Calculations on Zn2TiGeO6 [R3, #146] with MACE-MPA-0 (machine-learned potential) yield an incompressibility of 161 GPa. With r2SCAN, we obtain for Al5InP6 [P31m, #157] (remark: without LO-TO splitting) a highest Γ-point phonon frequency of 449 1/cm. Calculations on ordered Sn0.25Ge0.75O2 [Immm, #71] (+0.8% uniaxial strain along [010]) with rigid-ion Morse (force field) yield a strain energy E_s of 0.785 meV atom⁻¹ and a tension-positive uniaxial stress of 3.111 GPa. With PBEsol, we obtain for α-BiB3O6 [C2] an ε_s of 8.5. Experimentally, it has a static permittivity of 13.8 (α, single crystal, 298 K, component eps33, constant stress). Calculations on TiTaSiGe [Pmm2] with PET-OMAD-S (machine-learned potential) yield an average volume per atom of 15.6 Å3/atom. Calculations on NaAuC2N2 [R-3, #148] (+0.5% biaxial strain in the (0001) plane) with r2SCAN yield an electron effective mass m* of 0.27 m0. Calculations on a sheet of FeCoO4 with r2SCAN yield a magnetic moment per atom of 0.50 μ_B/atom. With PBEsol, we obtain for ThB6 [Pm-3m, #221] (+1.6% biaxial strain in the (001) plane) (remark: without LO-TO splitting) a highest Γ-point phonon frequency of 1309 1/cm. With PBE, we obtain for ZrSiC2 [P63mc, #186] an enthalpy of formation of -0.04 eV atom⁻¹. With PET-MAD-S 1.6 (machine-learned potential), we obtain for rutile RuO2 an arithmetic mean of the Voigt and Reuss shear moduli of 108.6 GPa, a modulus of elasticity (Hill average) of 283.8 GPa, a stiffness matrix element C11 of 292.3 GPa, a stiffness matrix element C12 of 221.8 GPa, a stiffness matrix element C13 of 173.1 GPa and a stiffness matrix element C33 of 514.8 GPa. Calculations on BaCaCr2O6 [P4/mmm] with MACE-MPA-0 (machine-learned potential) (remark: not the ground state) yield an incompressibility of 141 GPa. Calculations on VZrS2Se2 [P3m1] (on the lattice of HfZrS2Se2) with r2SCAN yield a density of states within about 0.2 eV of the Fermi energy of 0.344 states/eV per atom, a spin polarisation of the electronic states near the Fermi level of 79.32 % and a highest spin moment of any atom of 1.466 μB. Calculations on CaGa2Sb2 [R-3m, #166] with PET-MAD-S 1.6 (machine-learned potential) yield a stiffness matrix element C44 of 27.99 GPa, a Poisson's ratio (Voigt–Reuss–Hill average) of 0.267, a longitudinal sound speed in the polycrystalline material of 4.000 km/s, an aggregate shear-wave velocity V_S of 2.256 km/s and a θ_D from elastic constants of 246.0 K. With rev-vdW-DF2, we obtain for a sheet of WS2 an ionisation energy of 5.92 eV. With MACE-MPA-0 (machine-learned potential), we obtain for ordered Mg0.8Zn0.2O [C2/m, #12] an arithmetic mean of the Voigt and Reuss shear moduli of 99.84 GPa, a modulus of elasticity (Hill average) of 245.7 GPa, a Poisson's ratio (Voigt–Reuss–Hill average) of 0.231, a longitudinal sound speed in the polycrystalline material of 8.302 km/s, an aggregate shear-wave velocity V_S of 4.913 km/s and a θ_D from elastic constants of 758.7 K. With optB88-vdW+U, we obtain for MnTe [Cmc21, #36] a calculated energy band gap of 2.16 eV. Experiment gives MnTe (hexagonal, P63/mmc) an optical gap of 1.25 eV (300 K, optical absorption and reflection). Calculations on HfMoCo4 [F-43m, #216] with PBEsol yield a density of states within about 0.2 eV of the Fermi energy of 1.590 states/eV per atom. With LDA, we obtain for PF4Cl [P4/nmm, #129] an average volume per atom of 13.6 Å3/atom. With PBEsol, we obtain for BiAlO3 [R3c, #161] (at 5 GPa) an average volume per atom of 10.6 Å3/atom. With PBE, we obtain for Mg2GeSnO6 [Cc] (+0.5% biaxial strain in the (100) plane) an average volume per atom of 13.3 Å3/atom. With PBE, we obtain for CoNiCuSn [P21/m, #11] (+0.75% uniaxial strain along [001]) a longest Ni–neighbour distance in the first coordination sphere of 2.934 angstrom and an average transverse strain of -0.262 %. Calculations on Li2AlBZrO6 [R3m, #160] with PBE yield an enthalpy of formation of -2.49 eV atom⁻¹. Calculations on alpha-Ti with PBE yield an average volume per atom of 17.4 Å3/atom. Experimentally, it has a volume of 17.66 Å³/atom (diffraction). Calculations on hcp Co [P63/mmc, #194] (-0.8% biaxial strain in the (0001) plane) with PBE yield a density of states within about 0.2 eV of the Fermi energy of 0.888 states/eV per atom, an average electron speed at the Fermi level of 3.388 10⁵ m/s, a spin polarisation of the electronic states near the Fermi level of -64.75 %, a highest spin moment of any atom of 1.655 μB, a strain energy E_s of 2.053 meV atom⁻¹ and a mean biaxial stress (tension positive) of -4.008 GPa. Experiment gives unstrained Co (P63/mmc) an ordered moment of 1.71 μB (powder, for Co).